{"compound": "PbHgSnS3", "space_group": "P3m1, no. 156", "method": "r²SCAN", "remark": "doubtful: the gap is so narrow that the bands may be crossed or inverted", "theoretical E_g^dir [eV]": 0.651}
{"compound": "C16H4Br4N4", "space_group": "P-1, no. 2", "system": "+3.6% biaxial strain parallel to (100)", "method": "rVV10", "theoretical E_g^dir [eV]": 1.563}
{"compound": "MgCd4Zn3S8", "space_group": "P3m1, no. 156", "system": "uniaxially strained by -1.6% along [0001]", "method": "HSE06", "theoretical E_g^dir [eV]": 2.458}
{"compound": "Li2HgSiS3Se", "space_group": "Cm", "method": "GW (G₀W₀@PBE)", "theoretical E_g^dir [eV]": 3.014}
{"compound": "CsLiO2", "space_group": "C2/c", "method": "LAK", "theoretical E_g^dir [eV]": 3.011}
{"compound": "SrLiP", "space_group": "P6_3/mmc, no. 194", "method": "r²SCAN", "theoretical E_g^dir [eV]": 1.887}
{"compound": "Mo2SSe3", "space_group": "Pmm2", "method": "vdW-DF-C09", "theoretical E_g^dir [eV]": 1.026}
{"compound": "Ag3GeF7", "space_group": "R3m, no. 160", "method": "r2SCANh", "theoretical E_g^dir [eV]": 2.303, "50th-percentile optical transition energy [eV]": 11.21}
{"compound": "Ti2Cl3Br3", "space_group": "Amm2, no. 38", "system": "+1.5% biaxial strain parallel to (010)", "method": "vdW-DF-cx", "theoretical E_g^dir [eV]": 0.158}
{"compound": "CoAsS", "space_group": "P21/c", "system": "on the lattice of CoPS", "method": "HSE06", "theoretical E_g^dir [eV]": 1.527}
{"compound": "tetragonal calcium titanate", "space_group": "I4/mcm, no. 140", "system": "uniaxially strained by +0.8% along [100]", "method": "PBEsol", "theoretical E_g^dir [eV]": 2.317, "observed": "unstrained CaTiO3 (orthorhombic perovskite, Pnma): smallest direct gap 3.5 eV (Gamma-Gamma, approximate)"}
{"compound": "CaRhO6Br", "space_group": "P312", "system": "on the lattice of SrRhO6Br", "method": "HSE06", "theoretical E_g^dir [eV]": 2.659, "directionally averaged hole effective mass (harmonic mean) [m₀]": 2.899}
{"compound": "Cu2ZnSiSe2Te2", "space_group": "C2, no. 5", "method": "PBEsol", "theoretical E_g^dir [eV]": 0.344}
{"compound": "tetragonal yttrium niobate", "space_group": "I4_1/a, no. 88", "method": "HSE06", "theoretical E_g^dir [eV]": 5.746, "observed": "YNbO4 (C2/c): band gap 4.1 eV (powder, absorption edge and luminescence excitation)"}
{"compound": "LaGaH4F2", "space_group": "I4/mmm, no. 139", "system": "in the unit cell of LuGaH4F2", "method": "B3PW91", "theoretical E_g^dir [eV]": 4.005}
{"compound": "Ge6SnSe8", "space_group": "R-3, no. 148", "method": "rev-vdW-DF2", "theoretical E_g^dir [eV]": 0.296}
{"compound": "NaNCO", "space_group": "Cmcm, no. 63", "method": "DD-r2SCANH+SOC", "theoretical E_g^dir [eV]": 8.885}
{"compound": "Pb2MgZnS4", "space_group": "Pmm2", "system": "on the lattice of Pb2MgSnS4", "method": "HSEsol", "theoretical E_g^dir [eV]": 1.514}
{"compound": "Hg2Be3Se3Te2", "space_group": "Cm, no. 8", "system": "uniaxially strained by +2% along [010], zero transverse strain", "method": "PBEsol", "theoretical E_g^dir [eV]": 0.616}
{"compound": "barium zirconate", "space_group": "I4/mcm, no. 140", "method": "r2SCAN0", "theoretical E_g^dir [eV]": 5.870, "observed": "BaZrO3 (cubic perovskite, Pm-3m): smallest direct gap 4.86 eV (UV-visible transmittance)"}
{"compound": "Cd3Hg2SSe4", "space_group": "R3m, no. 160", "system": "uniaxially strained by +2% along [0001], zero transverse strain", "method": "HSE06", "theoretical E_g^dir [eV]": 0.524}
{"compound": "CH4N2O", "space_group": "P21212", "system": "at 0.5 GPa", "method": "LDA", "theoretical E_g^dir [eV]": 5.189}
{"compound": "Ca3Se2S", "space_group": "Pm, no. 6", "method": "PBEsol", "theoretical E_g^dir [eV]": 2.408}
{"compound": "Bi2AlS4I", "space_group": "C2/m", "system": "+2% biaxial strain in the (001) plane", "method": "HSE06", "theoretical E_g^dir [eV]": 2.265, "50th-percentile optical transition energy [eV]": 4.689}
{"compound": "copper(I) vanadate", "space_group": "P-3m1, no. 164", "method": "HSE06+D3(BJ)", "theoretical E_g^dir [eV]": 2.245, "observed": "Cu3VO4 (I-42m): optical gap 1.17 eV (roughly, at an unstated temperature, by diffuse reflectance, on a powder)"}
{"compound": "wolframite-type indium tantalate", "system": "+1% biaxial strain parallel to (001)", "method": "PBEsol", "theoretical E_g^dir [eV]": 3.749}
{"compound": "NaAg2YCl6", "space_group": "R3, no. 146", "method": "HSE06", "theoretical E_g^dir [eV]": 4.282}
{"compound": "AgAlSe2", "space_group": "P-4m2", "system": "+3% biaxial strain in the (001) plane, other dimensions held", "method": "r²SCAN", "theoretical E_g^dir [eV]": 1.083, "observed": "unstrained AgAlSe2 (I-42d): band gap 2.7 eV (powder, diffuse reflectance)"}
{"compound": "LaBr3", "space_group": "R-3", "system": "on the lattice of YBr3", "method": "HSE06+D3", "theoretical E_g^dir [eV]": 5.035, "VRH shear modulus G [GPa]": 3.04, "Hill Young's modulus E_H [GPa]": 8.53, "stiffness matrix element C11 [GPa]": 25.23, "stiffness matrix element C12 [GPa]": 19.73, "stiffness matrix element C13 [GPa]": 7.12, "observed": "unstrained LaBr3 (P63/m): band gap 5.9 eV"}
{"compound": "Pb3MgS4", "space_group": "P4/mmm, no. 123", "system": "+1% biaxial strain parallel to (001)", "method": "HSE06", "theoretical E_g^dir [eV]": 0.863, "directionally averaged hole effective mass (harmonic mean) [m₀]": 0.149, "E(ε) − E(0) [meV atom⁻¹]": 2.076, "mean in-plane stress σ_∥ (positive = tensile) [GPa]": 1.355}
{"compound": "C10H4Cl2N2S", "space_group": "P-1, no. 2", "system": "at 1.5 GPa", "method": "B1WC", "theoretical E_g^dir [eV]": 2.322}
{"compound": "Ta2MoO8", "space_group": "Cmm2, no. 35", "system": "at 5 GPa", "method": "HSE06@PBE", "theoretical E_g^dir [eV]": 3.297}